We ran evGW0@r2SCAN on arsenic dioxide in C2/c and found that its calculated Eg (direct) is 4.168 eV.
When β-Li3TaO4 in C2/c (-1% uniaxial strain along [001]) is calculated with r2SCAN, the calculated Eg (direct) is 5.176 eV. In experiments on unstrained Li3TaO4 (C2/c), the smallest direct gap is 4.85 eV (diffuse reflectance).
When C₁₂H₁₂Cl₄N₂Pt in P1̄ is calculated with HSE06+D3(BJ), the calculated Eg (direct) is 2.029 eV.
We ran evGW0@PBEsol on Al3B3N3SbP2 in P31m (+0.75% biaxial strain in the (0001) plane) and found that its calculated Eg (direct) is 1.376 eV and its median of the optical transition energies is 6.477 eV.
When C₁₈H₁₂N₄ in P1̄ is calculated with DD-r2SCANH, the calculated Eg (direct) is 3.246 eV.
When orthorhombic indium(II) sulfide in Pnnm is calculated with LDA, the calculated Eg (direct) is 1.414 eV. Experiment gives InS (Pnnm) a smallest direct gap of 2.58 eV (orthorhombic, single crystal, 10 K, optical absorption).
When Sc2TaPO8 in Cmmm (at 6 GPa) is calculated with HSE06, the calculated Eg (direct) is 3.066 eV.
When Ti₃Ni₃PtP₄ in Cm is calculated with HSE06, the calculated Eg (direct) is 1.235 eV.
We ran GW (G0W0 from r2SCAN) on α-trizinc diphosphide (ε_biax = -1% in the (001) plane) and found that its calculated Eg (direct) is 0.974 eV. Experimentally, unstrained Zn3P2 (tetragonal, P42/nmc) has a band gap of 1.5 eV (direct).
When Mg₂Zn₄Se₅S in P1 is calculated with r2SCANh, the calculated Eg (direct) is 2.777 eV.
When ScAgHfS₄ in Imma (-3% [010] uniaxial strain) is calculated with HSE06, the calculated Eg (direct) is 1.690 eV, the elastic strain energy is 4.330 meV atom⁻¹ and the uniaxial normal stress (compression negative) is -2.056 GPa.
We ran CAM-B3LYP+SOC on CdHg3Zn4Se8 in P3m1 and found that its calculated Eg (direct) is 2.872 eV.
We ran HSE06+D3 on Hf2Sn3S6Se4 in P3m1 (at 2 GPa) and found that its calculated Eg (direct) is 1.919 eV and its directionally averaged hole effective mass (harmonic mean) is 0.332 m₀.
We ran PBEsol on CsIBr6 in C2/m and found that its calculated Eg (direct) is 0.878 eV.
We ran DD-r2SCANH on Cs2ScAgCl6 in Fm-3m and found that its calculated Eg (direct) is 6.541 eV.
When BeMgGe₂P₄ in I4̄ is calculated with HSE06, the calculated Eg (direct) is 2.031 eV.
We ran HSE06 on scheelite-type scandium orthovanadate and found that its calculated Eg (direct) is 4.082 eV. In the lab, ScVO4 (I41/amd) shows an optical gap of 3.49 eV (77 K, lowest band of the luminescence excitation spectrum).
We ran rVV10 on C₁₀H₉N₃ in P1̄ (P = 0.5 GPa) and found that its calculated Eg (direct) is 2.515 eV.
We ran LDA on C₃H₃BrN₂O₃ in P2₁/m (+1% equibiaxial strain in (001), other strain components zero) and found that its calculated Eg (direct) is 3.151 eV.
When Ag₃CuIn₄Te₈ in P4̄ is calculated with HSE06, the calculated Eg (direct) is 0.974 eV.
When C₆H₈N₁₀O₁₀ in P1̄ (ε_biax = +0.8% in the (010) plane) is calculated with HSE06+D3, the calculated Eg (direct) is 3.619 eV, the elastic strain energy is -0.117 meV atom⁻¹ and the average in-plane normal stress (+ tensile, − compressive) is 0.327 GPa.
We ran HSE06 on Mg₂YSbO₆ in R3 (shear strain of +3.6% between the [0001] and [11̄00] directions) and found that its calculated Eg (direct) is 5.539 eV, its elastic strain energy is 4.143 meV atom⁻¹ and its shear stress τ is 3.129 GPa.
When aluminium titanate in Pnnm (constrained to the Al₂SiO₅ lattice) is calculated with SCAN, the calculated Eg (direct) is 4.406 eV.
When Cd2GaBiO6 in R3 is calculated with HSE06, the calculated Eg (direct) is 1.478 eV and the directionally averaged hole effective mass (harmonic mean) is 2.228 m₀.